{"formula": "Ni₂Si₃ (nickel silicide)", "sg": "No. 194", "xc": "r2SCAN", "remark": "metallic, and in good metals electrons carry most of the heat", "electronic thermal conductivity LσT at room temperature (Wiedemann–Franz) [W m-1 K-1]": 74, "K/μ": 2.43, "speed of sound (longitudinal) [km/s]": 7.15, "shear wave velocity [km/s]": 3.69, "average speed of sound [km/s]": 4.13, "Debye temperature [K]": 525, "glass limit of κ_lat [W m-1 K-1]": 1.5}
{"formula": "Zr₂S (zirconium sulfide)", "sg": "No. 164", "xc": "r2SCAN", "remark": "metallic, and in good metals electrons carry most of the heat", "electronic thermal conductivity LσT at room temperature (Wiedemann–Franz) [W m-1 K-1]": 24, "K/μ": 2.39, "speed of sound (longitudinal) [km/s]": 5.82, "shear wave velocity [km/s]": 3.02, "average speed of sound [km/s]": 3.38, "Debye temperature [K]": 368, "glass limit of κ_lat [W m-1 K-1]": 0.89}
{"formula": "inverse Heusler Fe₂CoAl", "xc": "r2SCAN", "remark": "metallic, and in good metals electrons carry most of the heat", "carrier thermal conductivity LσT at room temperature calculated with PBEsol [W m-1 K-1]": 61, "K/μ": 2.65, "speed of sound (longitudinal) [km/s]": 5.97, "shear wave velocity [km/s]": 2.99, "average speed of sound [km/s]": 3.36, "Debye temperature [K]": 441, "glass limit of κ_lat [W m-1 K-1]": 1.3}
{"formula": "Hf₂InN (hafnium indium nitride)", "sg": "No. 160", "xc": "r2SCAN", "remark": "metallic, and in good metals electrons carry most of the heat", "electronic thermal conductivity LσT at room temperature (Wiedemann–Franz) [W m-1 K-1]": 30, "K/μ": 1.57, "speed of sound (longitudinal) [km/s]": 4.87, "shear wave velocity [km/s]": 2.86, "average speed of sound [km/s]": 3.17, "Debye temperature [K]": 369, "glass limit of κ_lat [W m-1 K-1]": 0.90}
{"formula": "SnTaS2", "sg": "P63/mmc", "xc": "r2SCAN", "remark": "metallic, and in good metals electrons carry most of the heat", "electronic contribution to the thermal conductivity (WF law, PBEsol with SOC, 300 K) [W m-1 K-1]": 26, "K/μ": 2.37, "speed of sound (longitudinal) [km/s]": 4.16, "shear wave velocity [km/s]": 2.16, "average speed of sound [km/s]": 2.42, "Debye temperature [K]": 261, "glass limit of κ_lat [W m-1 K-1]": 0.62, "lab value": "Debye temperature 257 K (polycrystal, calorimetric, T^3 term of the heat capacity just above Tc)"}
{"formula": "LaPdP (lanthanum palladium phosphide)", "sg": "No. 194", "xc": "r2SCAN", "remark": "metallic, and in good metals electrons carry most of the heat", "electronic thermal conductivity LσT at room temperature (Wiedemann–Franz) [W m-1 K-1]": 11, "K/μ": 2.27, "speed of sound (longitudinal) [km/s]": 4.88, "shear wave velocity [km/s]": 2.57, "average speed of sound [km/s]": 2.87, "Debye temperature [K]": 310, "glass limit of κ_lat [W m-1 K-1]": 0.73}
{"formula": "Y₃InN₂ (yttrium indium nitride)", "sg": "No. 194", "xc": "r2SCAN", "remark": "metallic, and in good metals electrons carry most of the heat", "carrier thermal conductivity LσT at room temperature calculated with PBEsol [W m-1 K-1]": 27, "K/μ": 1.53, "speed of sound (longitudinal) [km/s]": 5.79, "shear wave velocity [km/s]": 3.42, "average speed of sound [km/s]": 3.79, "Debye temperature [K]": 424, "glass limit of κ_lat [W m-1 K-1]": 0.99}
{"formula": "ScZrBi", "sg": "P4/nmm", "xc": "r2SCAN", "remark": "metallic, and in good metals electrons carry most of the heat", "electronic thermal conductivity LσT at room temperature (Wiedemann–Franz) [W m-1 K-1]": 14, "K/μ": 2.48, "speed of sound (longitudinal) [km/s]": 3.99, "shear wave velocity [km/s]": 2.05, "average speed of sound [km/s]": 2.29, "Debye temperature [K]": 235, "glass limit of κ_lat [W m-1 K-1]": 0.53}
{"formula": "LaNi3Cu2", "sg": "Cmmm", "xc": "r2SCAN", "remark": "metallic, and in good metals electrons carry most of the heat", "electronic thermal conductivity LσT at room temperature (Wiedemann–Franz) [W m-1 K-1]": 40, "K/μ": 2.38, "speed of sound (longitudinal) [km/s]": 4.92, "shear wave velocity [km/s]": 2.55, "average speed of sound [km/s]": 2.86, "Debye temperature [K]": 349, "glass limit of κ_lat [W m-1 K-1]": 0.94, "lab value": "LaNi3Cu2 (Haucke compound, P6/mmm): Debye temperature 349.3 K (polycrystal, calorimetric, low-temperature calorimetry)"}
{"formula": "NdCoSi₂ (neodymium cobalt silicide)", "sg": "No. 63", "xc": "r2SCAN", "remark": "metallic, and in good metals electrons carry most of the heat", "electronic thermal conductivity LσT at room temperature (Wiedemann–Franz) [W m-1 K-1]": 21, "K/μ": 1.87, "speed of sound (longitudinal) [km/s]": 5.85, "shear wave velocity [km/s]": 3.27, "average speed of sound [km/s]": 3.64, "Debye temperature [K]": 420, "glass limit of κ_lat [W m-1 K-1]": 1.0}
{"formula": "GdGa intermetallic", "sg": "No. 63", "xc": "r2SCAN", "remark": "metallic, and in good metals electrons carry most of the heat", "carrier thermal conductivity LσT at room temperature calculated with PBEsol [W m-1 K-1]": 9.9, "K/μ": 1.65, "speed of sound (longitudinal) [km/s]": 3.96, "shear wave velocity [km/s]": 2.29, "average speed of sound [km/s]": 2.54, "Debye temperature [K]": 261, "glass limit of κ_lat [W m-1 K-1]": 0.56}
{"formula": "TiV₃B₄ (titanium vanadium boride)", "sg": "No. 25", "xc": "r2SCAN", "remark": "metallic, and in good metals electrons carry most of the heat", "electronic thermal conductivity LσT at room temperature (Wiedemann–Franz) [W m-1 K-1]": 48, "K/μ": 1.14, "speed of sound (longitudinal) [km/s]": 10.3, "shear wave velocity [km/s]": 6.55, "average speed of sound [km/s]": 7.20, "Debye temperature [K]": 1018, "glass limit of κ_lat [W m-1 K-1]": 2.9}
{"formula": "CaRh₃Ga₂ intermetallic", "sg": "No. 191", "xc": "r2SCAN", "remark": "metallic, and in good metals electrons carry most of the heat", "electronic thermal conductivity LσT at room temperature (Wiedemann–Franz) [W m-1 K-1]": 38, "K/μ": 2.12, "speed of sound (longitudinal) [km/s]": 5.39, "shear wave velocity [km/s]": 2.90, "average speed of sound [km/s]": 3.24, "Debye temperature [K]": 374, "glass limit of κ_lat [W m-1 K-1]": 0.94}
{"formula": "CaTaIr intermetallic", "sg": "No. 129", "xc": "r2SCAN", "remark": "metallic, and in good metals electrons carry most of the heat", "electronic thermal conductivity LσT at room temperature (Wiedemann–Franz) [W m-1 K-1]": 44, "K/μ": 2.33, "speed of sound (longitudinal) [km/s]": 3.77, "shear wave velocity [km/s]": 1.97, "average speed of sound [km/s]": 2.20, "Debye temperature [K]": 229, "glass limit of κ_lat [W m-1 K-1]": 0.52}
{"formula": "Heusler Ru2MnSi", "sg": "Fm-3m", "xc": "r2SCAN", "remark": "metallic, and in good metals electrons carry most of the heat", "carrier thermal conductivity LσT at room temperature calculated with PBEsol [W m-1 K-1]": 21, "K/μ": 1.79, "speed of sound (longitudinal) [km/s]": 6.95, "shear wave velocity [km/s]": 3.93, "average speed of sound [km/s]": 4.38, "Debye temperature [K]": 558, "glass limit of κ_lat [W m-1 K-1]": 1.5}
{"formula": "CaMgGa₃ intermetallic", "sg": "No. 119", "xc": "r2SCAN", "remark": "metallic, and in good metals electrons carry most of the heat", "electronic thermal conductivity LσT at room temperature (Wiedemann–Franz) [W m-1 K-1]": 51, "K/μ": 1.33, "speed of sound (longitudinal) [km/s]": 5.03, "shear wave velocity [km/s]": 3.08, "average speed of sound [km/s]": 3.40, "Debye temperature [K]": 369, "glass limit of κ_lat [W m-1 K-1]": 0.83}
{"formula": "PrCo₄B (praseodymium cobalt boride)", "sg": "No. 191", "xc": "r2SCAN", "remark": "metallic, and in good metals electrons carry most of the heat", "carrier thermal conductivity LσT at room temperature calculated with PBEsol [W m-1 K-1]": 20, "K/μ": 2.18, "speed of sound (longitudinal) [km/s]": 5.44, "shear wave velocity [km/s]": 2.90, "average speed of sound [km/s]": 3.24, "Debye temperature [K]": 411, "glass limit of κ_lat [W m-1 K-1]": 1.1}
{"formula": "Sc₄SeS₃", "sg": "No. 65", "xc": "r2SCAN", "remark": "metallic, and in good metals electrons carry most of the heat", "electronic thermal conductivity LσT at room temperature (Wiedemann–Franz) [W m-1 K-1]": 17, "K/μ": 1.82, "speed of sound (longitudinal) [km/s]": 6.58, "shear wave velocity [km/s]": 3.70, "average speed of sound [km/s]": 4.12, "Debye temperature [K]": 465, "glass limit of κ_lat [W m-1 K-1]": 1.1}
{"formula": "Fe₃Al₁₃ intermetallic", "sg": "No. 161", "xc": "r2SCAN", "remark": "metallic, and in good metals electrons carry most of the heat", "electronic thermal conductivity LσT at room temperature (Wiedemann–Franz) [W m-1 K-1]": 3.9, "K/μ": 1.73, "speed of sound (longitudinal) [km/s]": 7.71, "shear wave velocity [km/s]": 4.40, "average speed of sound [km/s]": 4.89, "Debye temperature [K]": 600, "glass limit of κ_lat [W m-1 K-1]": 1.6}
{"formula": "ZrNbV₂Ge₂ (zirconium niobium vanadium germanide)", "sg": "No. 99", "xc": "r2SCAN", "remark": "metallic, and in good metals electrons carry most of the heat", "carrier thermal conductivity LσT at room temperature calculated with PBEsol [W m-1 K-1]": 29, "K/μ": 2.13, "speed of sound (longitudinal) [km/s]": 5.85, "shear wave velocity [km/s]": 3.15, "average speed of sound [km/s]": 3.52, "Debye temperature [K]": 414, "glass limit of κ_lat [W m-1 K-1]": 1.1}
{"formula": "Hf2ZrRu3", "sg": "P4/mmm", "xc": "r2SCAN", "remark": "metallic, and in good metals electrons carry most of the heat", "electronic thermal conductivity LσT at room temperature (Wiedemann–Franz) [W m-1 K-1]": 120, "K/μ": 2.00, "speed of sound (longitudinal) [km/s]": 5.27, "shear wave velocity [km/s]": 2.88, "average speed of sound [km/s]": 3.21, "Debye temperature [K]": 372, "glass limit of κ_lat [W m-1 K-1]": 0.93}
{"formula": "anticotunnite magnesium silicide", "xc": "r2SCAN", "remark": "metallic, and in good metals electrons carry most of the heat", "electronic thermal conductivity LσT at room temperature (Wiedemann–Franz) [W m-1 K-1]": 12, "K/μ": 1.90, "speed of sound (longitudinal) [km/s]": 6.86, "shear wave velocity [km/s]": 3.82, "average speed of sound [km/s]": 4.25, "Debye temperature [K]": 470, "glass limit of κ_lat [W m-1 K-1]": 1.1, "lab value": "Mg2Si (Fm-3m): mean speed of sound 5.35 km/s (resonant ultrasound), Debye temperature 578 K (from elastic constants, from measured elastic constants)"}
{"formula": "LaMgAuGe2", "sg": "I-4m2", "xc": "r2SCAN", "remark": "metallic, and in good metals electrons carry most of the heat", "electronic thermal conductivity LσT at room temperature (Wiedemann–Franz) [W m-1 K-1]": 7.8, "K/μ": 2.61, "speed of sound (longitudinal) [km/s]": 3.94, "shear wave velocity [km/s]": 1.98, "average speed of sound [km/s]": 2.22, "Debye temperature [K]": 239, "glass limit of κ_lat [W m-1 K-1]": 0.57}
{"formula": "BaZnIn₃ intermetallic", "sg": "No. 107", "xc": "r2SCAN", "remark": "metallic, and in good metals electrons carry most of the heat", "electronic thermal conductivity LσT at room temperature (Wiedemann–Franz) [W m-1 K-1]": 36, "K/μ": 1.73, "speed of sound (longitudinal) [km/s]": 3.41, "shear wave velocity [km/s]": 1.95, "average speed of sound [km/s]": 2.17, "Debye temperature [K]": 214, "glass limit of κ_lat [W m-1 K-1]": 0.45}
{"formula": "Hf₄AgZn intermetallic", "sg": "No. 123", "xc": "r2SCAN", "remark": "metallic, and in good metals electrons carry most of the heat", "electronic thermal conductivity LσT at room temperature (Wiedemann–Franz) [W m-1 K-1]": 18, "K/μ": 1.85, "speed of sound (longitudinal) [km/s]": 4.09, "shear wave velocity [km/s]": 2.29, "average speed of sound [km/s]": 2.55, "Debye temperature [K]": 279, "glass limit of κ_lat [W m-1 K-1]": 0.65}
{"formula": "Sc₅AsS₄", "sg": "No. 71", "xc": "r2SCAN", "remark": "metallic, and in good metals electrons carry most of the heat", "electronic thermal conductivity LσT at room temperature (Wiedemann–Franz) [W m-1 K-1]": 23, "K/μ": 1.70, "speed of sound (longitudinal) [km/s]": 6.86, "shear wave velocity [km/s]": 3.94, "average speed of sound [km/s]": 4.37, "Debye temperature [K]": 495, "glass limit of κ_lat [W m-1 K-1]": 1.2}
{"formula": "Sr₂In intermetallic", "sg": "No. 139", "xc": "r2SCAN", "remark": "metallic, and in good metals electrons carry most of the heat", "electronic thermal conductivity LσT at room temperature (Wiedemann–Franz) [W m-1 K-1]": 22, "K/μ": 1.48, "speed of sound (longitudinal) [km/s]": 3.13, "shear wave velocity [km/s]": 1.86, "average speed of sound [km/s]": 2.06, "Debye temperature [K]": 178, "glass limit of κ_lat [W m-1 K-1]": 0.32}
{"formula": "HfRhCuIn intermetallic", "sg": "No. 216", "xc": "r2SCAN", "remark": "metallic, and in good metals electrons carry most of the heat", "electronic thermal conductivity LσT at room temperature (Wiedemann–Franz) [W m-1 K-1]": 19, "K/μ": 3.39, "speed of sound (longitudinal) [km/s]": 4.40, "shear wave velocity [km/s]": 2.03, "average speed of sound [km/s]": 2.28, "Debye temperature [K]": 267, "glass limit of κ_lat [W m-1 K-1]": 0.73}
{"formula": "Sc₂TiN₃ (scandium titanium nitride)", "sg": "No. 139", "xc": "r2SCAN", "remark": "metallic, and in good metals electrons carry most of the heat", "electronic thermal conductivity LσT at room temperature (Wiedemann–Franz) [W m-1 K-1]": 40, "K/μ": 1.28, "speed of sound (longitudinal) [km/s]": 10.1, "shear wave velocity [km/s]": 6.27, "average speed of sound [km/s]": 6.92, "Debye temperature [K]": 936, "glass limit of κ_lat [W m-1 K-1]": 2.6}
{"formula": "3R-calcium digermanide", "xc": "r2SCAN", "remark": "metallic, and in good metals electrons carry most of the heat", "electronic thermal conductivity LσT at room temperature (Wiedemann–Franz) [W m-1 K-1]": 14, "K/μ": 1.26, "speed of sound (longitudinal) [km/s]": 5.24, "shear wave velocity [km/s]": 3.26, "average speed of sound [km/s]": 3.59, "Debye temperature [K]": 371, "glass limit of κ_lat [W m-1 K-1]": 0.79}
{"formula": "Sc3AlO", "sg": "Cmcm", "xc": "r2SCAN", "remark": "metallic, and in good metals electrons carry most of the heat", "electronic thermal conductivity LσT at room temperature (Wiedemann–Franz) [W m-1 K-1]": 19, "K/μ": 1.38, "speed of sound (longitudinal) [km/s]": 7.67, "shear wave velocity [km/s]": 4.66, "average speed of sound [km/s]": 5.14, "Debye temperature [K]": 594, "glass limit of κ_lat [W m-1 K-1]": 1.4}
{"formula": "Mn2FeGe3", "sg": "Cmmm", "xc": "r2SCAN", "remark": "metallic, and in good metals electrons carry most of the heat", "carrier thermal conductivity LσT at room temperature calculated with PBEsol [W m-1 K-1]": 61, "K/μ": 1.54, "speed of sound (longitudinal) [km/s]": 5.79, "shear wave velocity [km/s]": 3.41, "average speed of sound [km/s]": 3.78, "Debye temperature [K]": 458, "glass limit of κ_lat [W m-1 K-1]": 1.2}